DFT results

Compound; Symmetry; Method; Remark; Result; measured
HgCdSeTe; P3m1; Stillinger-Weber (force field); -; "shear modulus (Hill average) 19.50 GPa; Young's modulus (Hill average) 51.36 GPa; elastic constant C11 74.46 GPa; elastic constant C12 35.41 GPa; elastic constant C13 30.77 GPa; elastic constant C33 77.18 GPa"; -
Zr2S3Se; P3m1; PET-OMat-S+D3(BJ) (machine-learned potential); -; "shear modulus (Hill average) 27.38 GPa; Young's modulus (Hill average) 66.96 GPa; elastic constant C11 125.4 GPa; elastic constant C12 29.36 GPa; elastic constant C13 10.81 GPa; elastic constant C33 50.65 GPa"; -
Sn2AuCoZr2; R3m; MACE-MPA-0 (machine-learned potential); -; "shear modulus (Hill average) 55.20 GPa; Young's modulus (Hill average) 144.1 GPa; elastic constant C11 194.7 GPa; elastic constant C12 95.81 GPa; elastic constant C13 81.61 GPa; elastic constant C33 199.2 GPa"; -
trigonal Te; P3121; PET-MAD-S 1.6 (machine-learned potential); doubtful: it relaxed to a cell whose proportions differ from the given one's by over 8%; "shear modulus (Hill average) 8.04 GPa; Young's modulus (Hill average) 20.95 GPa; elastic constant C11 22.50 GPa; elastic constant C12 8.95 GPa; elastic constant C13 17.64 GPa; elastic constant C33 45.05 GPa"; shear modulus = 15.7 GPa (291 K), Young's modulus = 41 GPa, C11 = 32.7 GPa (single crystal, 295 K, sound velocity), C12 = 8.6 GPa (trigonal, adiabatic), C13 = 24.9 GPa (single crystal), C33 = 71.7 GPa (single crystal)
Si3Ge; P-4m2; r²SCAN; -; "shear modulus (Hill average) 65.48 GPa; Young's modulus (Hill average) 158.8 GPa; elastic constant C11 188.0 GPa; elastic constant C12 30.22 GPa; elastic constant C13 58.56 GPa"; -
MoW2Ta; Pmmm; PET-MAD-S 1.6 (machine-learned potential); -; "shear modulus (Hill average) 97.73 GPa; Young's modulus (Hill average) 252.7 GPa; Poisson's ratio (Hill average) 0.293; longitudinal speed of sound in a polycrystal 4.511 km/s; transverse speed of sound in a polycrystal 2.442 km/s; elastic Debye temperature 319.8 K"; -
MoZrGeSi3; Amm2; PET-OMat-S (machine-learned potential); -; "shear modulus (Hill average) 91.77 GPa; Young's modulus (Hill average) 226.5 GPa"; -
Th2SbO2I; P4mm; MACE-MPA-0 (machine-learned potential); -; "shear modulus (Hill average) 59.29 GPa; Young's modulus (Hill average) 152.3 GPa; elastic constant C11 165.2 GPa; elastic constant C12 86.11 GPa; elastic constant C13 92.69 GPa; elastic constant C33 189.3 GPa"; -
W5MoN6; P-6m2; PET-OMat-S (machine-learned potential); -; "shear modulus (Hill average) 132.4 GPa; Young's modulus (Hill average) 354.1 GPa; elastic constant C11 609.5 GPa; elastic constant C12 223.5 GPa; elastic constant C13 256.4 GPa; elastic constant C33 560.5 GPa"; -
rock salt ScN; Fm-3m; PBEsol; -; "shear modulus (Hill average) 165.6 GPa; Young's modulus (Hill average) 394.7 GPa; elastic constant C11 426.7 GPa; elastic constant C12 106.4 GPa; elastic constant C44 169.4 GPa; Poisson's ratio (Hill average) 0.191"; -
Al2In2As3Sb; R3m; SevenNet-0 (machine-learned potential); -; "shear modulus (Hill average) 19.98 GPa; Young's modulus (Hill average) 53.00 GPa; elastic constant C11 76.99 GPa; elastic constant C12 36.50 GPa; elastic constant C13 35.81 GPa; elastic constant C33 89.07 GPa"; -
Ti2PdNiSi2; P21/m; PBE; -; "shear modulus (Hill average) 94.19 GPa; Young's modulus (Hill average) 238.4 GPa"; -
SnSi5; P3m1; PBE; -; "shear modulus (Hill average) 53.55 GPa; Young's modulus (Hill average) 129.1 GPa; elastic constant C11 149.6 GPa; elastic constant C12 36.92 GPa; elastic constant C13 30.13 GPa"; -
WNb2Ta2C5; Imm2; PET-OMat-S (machine-learned potential); -; "shear modulus (Hill average) 166.7 GPa; Young's modulus (Hill average) 425.1 GPa"; -
Ge3C; P-4m2; PET-OMat-S (machine-learned potential); -; "shear modulus (Hill average) 49.02 GPa; Young's modulus (Hill average) 124.8 GPa; elastic constant C11 140.0 GPa; elastic constant C12 68.46 GPa; elastic constant C13 67.17 GPa; elastic constant C33 139.0 GPa"; -
GaScN2; R-3m; MACE-MPA-0 (machine-learned potential); -; "shear modulus (Hill average) 93.85 GPa; Young's modulus (Hill average) 242.6 GPa; elastic constant C11 379.3 GPa; elastic constant C12 140.7 GPa; elastic constant C13 84.87 GPa; elastic constant C33 378.0 GPa"; -